With r2SCAN, we obtain for a neutral Rh vacancy (site 1 of 5) in MoFeRh14 [P4/mmm] (32-atom cell) an electronic density of states near the Fermi level (within about 0.4 eV) of 1.108 states/eV per atom, a spin polarization near the Fermi level of 3.48 %, a net spin magnetization integrated over the cell of 8.973 μB and a largest local magnetic moment (spin contribution) of 3.482 μB.
With HSE06, we obtain for PdZn5 [P-62m] an electronic density of states near the Fermi level (within about 0.4 eV) of 0.214 states/eV per atom.
Calculations on Y4AuGaO [P21/m] with PBEsol yield an electronic density of states near the Fermi level (within about 0.4 eV) of 0.445 states/eV per atom.
Calculations on the point defect Vac_Mo (q = 0) (site 1 of 3) in Nb3Mo3Al2C4 [P3m1] (supercell size: 48 atoms) with PBEsol yield an electronic density of states near the Fermi level (within about 0.4 eV) of 0.448 states/eV per atom.
With HSEsol, we obtain for the point defect As_W in ditungsten boride [I4/mcm] (sublattice concentration 1/16) an electronic density of states near the Fermi level (within about 0.4 eV) of 0.387 states/eV per atom.
With LDA, we obtain for the point defect Au_Ca (q = 0) in CaAu2GaGe [P4/nmm] (supercell size: 30 atoms) an electronic density of states near the Fermi level (within about 0.4 eV) of 0.409 states/eV per atom.
With HSE12s, we obtain for the point defect Mn_Nb in NbAu2 [P6/mmm] (sublattice concentration 1/9) an electronic density of states near the Fermi level (within about 0.4 eV) of 0.311 states/eV per atom, a spin polarization near the Fermi level of 6.30 % and a largest local magnetic moment (spin contribution) of 4.653 μB.
Calculations on a neutral Ni vacancy in Rh2NiAl4 [R-3m] (28-atom cell) with HSE06 yield an electronic density of states near the Fermi level (within about 0.4 eV) of 0.244 states/eV per atom.
Calculations on Li9MgCo2O3 [P-3m1] with r2SCAN (remark: doubtful: the run may have ended in a false, metastable or unconverged electronic or spin state) yield an electronic density of states near the Fermi level (within about 0.4 eV) of 0.370 states/eV per atom, a spin polarization near the Fermi level of -84.37 % and an energy relative to the composition-weighted average of Li3MgO and Li3CoO in their Pm-3m forms of -9.172 meV per atom.
Calculations on Th3Pt4 [R-3] with SCAN yield an electronic density of states near the Fermi level (within about 0.4 eV) of 0.617 states/eV per atom.
With MGGAC, we obtain for Li substituting for Pd (site 3 of 6) in CoPd [P3m1] (16.7% Li) an electronic density of states near the Fermi level (within about 0.4 eV) of 0.804 states/eV per atom, a spin polarization near the Fermi level of -62.81 %, a net spin magnetization integrated over the cell of 12.86 μB and a largest local magnetic moment (spin contribution) of 2.071 μB.
With rev-vdW-DF2, we obtain for the point defect Pt_Pd in Pd3Te8 [R-3] (sublattice concentration 1/9) an electronic density of states near the Fermi level (within about 0.4 eV) of 0.530 states/eV per atom.
Calculations on the point defect C_B in AlB2-type ytterbium diboride (sublattice concentration 1/36) with PBEsol yield an electronic density of states near the Fermi level (within about 0.4 eV) of 2.854 states/eV per atom.
With r2SCAN, we obtain for the point defect Vac_Sn (q = 0) in La9ScSn2 [P4/mmm] (supercell size: 24 atoms) an electronic density of states near the Fermi level (within about 0.4 eV) of 1.388 states/eV per atom.
Calculations on the point defect Rh_Ca (q = 0) in Ca2Rh3AlSi4 [P-4m2] (supercell size: 30 atoms) with HSE06 yield an electronic density of states near the Fermi level (within about 0.4 eV) of 0.361 states/eV per atom.
Calculations on Ge7Si4C [Cm] with r2SCAN yield an electronic density of states near the Fermi level (within about 0.4 eV) of 0.065 states/eV per atom.
Calculations on La3GaB [C2/m] with r2SCAN yield an electronic density of states near the Fermi level (within about 0.4 eV) of 0.750 states/eV per atom.
With PBEsol, we obtain for the point defect Ge_Ga in Hf4AuGaN2 [P-6m2] (sublattice concentration 1/4) an electronic density of states near the Fermi level (within about 0.4 eV) of 0.370 states/eV per atom.
With PBEsol, we obtain for HfIrGa5 [P4/mmm] an electronic density of states near the Fermi level (within about 0.4 eV) of 0.363 states/eV per atom.
With HSE12s, we obtain for ordered Ta1.5Nb0.5V3Si3 [Amm2] an electronic density of states near the Fermi level (within about 0.4 eV) of 0.428 states/eV per atom.
Calculations on MgNi5P2 [Immm] with HSE06 yield an electronic density of states near the Fermi level (within about 0.4 eV) of 0.366 states/eV per atom.
Calculations on HfNb11Mn8Ru4 [I4/mmm] with WC yield an electronic density of states near the Fermi level (within about 0.4 eV) of 0.792 states/eV per atom.
Calculations on the point defect W_Sc in Y2Sc2In2O [I4/mmm] (10% W doping) with r2SCAN (remark: doubtful: the average over energy may be far from the value at the Fermi level itself, and can even change the other way) yield an electronic density of states near the Fermi level (within about 0.4 eV) of 0.468 states/eV per atom.
Calculations on GeCu2O4 [Fddd] with r2SCAN (remark: not the ground state) yield an electronic density of states near the Fermi level (within about 0.4 eV) of 0.023 states/eV per atom, a spin polarization near the Fermi level of -15.76 % and a largest local magnetic moment (spin contribution) of 0.695 μB. As measured, GeCu2O4 (I41/amd) has an ordered moment of 0.89 μB (for Cu, 2 K, neutron powder diffraction).